Task: estimate the HSEsol result for karelianite (V2O3) (-2.4% biaxial strain in the (10-10) plane).
Answer: largest local magnetic moment (spin contribution) 1.629 Bohr magnetons, E_strain 12.33 meV per atom and average in-plane stress (σxx + σyy)/2 (tensile > 0) -8.257 GPa
Experimentally, unstrained V2O3 (R-3c) has an ordered moment of 1.2 μB (for V).

Q: What does r²SCAN+SOC give for LaMn2Ga2 (I4/mmm) (remark: not the ground state)?
A: The net spin moment is 1.48 Bohr magnetons per atom.

Q: What does r²SCAN+rVV10 give for Mg3NiO4 (Pm-3m) (+1.5% uniaxial strain along [110])?
A: The mean atomic volume is 9.2 Å³ per atom.

Q: What does BEEF-vdW give for WMoTiC3 (P-6)?
A: The min. optical phonon freq. at Γ (imag. as negative) is 153.8 1/cm.

Task: estimate the PET-OMAD-S (machine-learned potential) result for TiRhAs (F-43m).
Answer: mean atomic volume 16.5 Å³ per atom
Experiment gives TiRhAs (Pnma) a volume of 14.88 Å³/atom (diffraction).

Task: estimate the DFT-PBEsol result for MgPb2SnS4 (C2/m).
Answer: Debye characteristic temperature from elastic data 263.0 K

Task: estimate the PET-OMAD-S+D3(BJ) (machine-learned potential) result for AgCuIn2Se4 (I-4) (at 4 GPa).
Answer: mean atomic volume 23.5 Å³ per atom

Q: What does DFT (LDA) give for chalcopyrite CuGaTe2?
A: The mean atomic volume is 26.1 Å³ per atom.

Q: What does PET-OMAD-S (machine-learned potential) give for NbMo (Fd-3m)?
A: The mean atomic volume is 16.3 Å³ per atom.

Q: What does HSE12s+SOC give for ZrTaSnTe6 (P3m1)?
A: The density of states within about 0.2 eV of the Fermi energy is 0.369 states/eV per atom.

Q: What does DFT-r2SCAN give for CaPtZnAl2 (I4mm)?
A: The mean atomic volume is 19.0 Å³ per atom.

Q: What does DFT-r2SCAN give for MgGa2SiO6 (I4/m) (remark: without LO-TO splitting)?
A: The highest-frequency Γ mode without LO–TO splitting is 1237 1/cm.

Task: estimate the DFT-HSE06 result for Ga4AlPAs4 (R3m).
Answer: mean atomic volume 22.4 Å³ per atom

Task: estimate the DFT-PBEsol result for Ir4PdAuZn6 (I4/mmm).
Answer: density of states within about 0.4 eV of the Fermi energy 0.495 states/eV per atom

Task: estimate the PET-MAD-S 1.6 (machine-learned potential) result for Pb4ZnS3Se2 (I4mm) (remark: without LO-TO splitting).
Answer: highest-frequency Γ mode without LO–TO splitting 263 1/cm

Task: estimate the SevenNet-0 (machine-learned potential) result for OsP4 (C2221).
Answer: mean atomic volume 15.8 Å³ per atom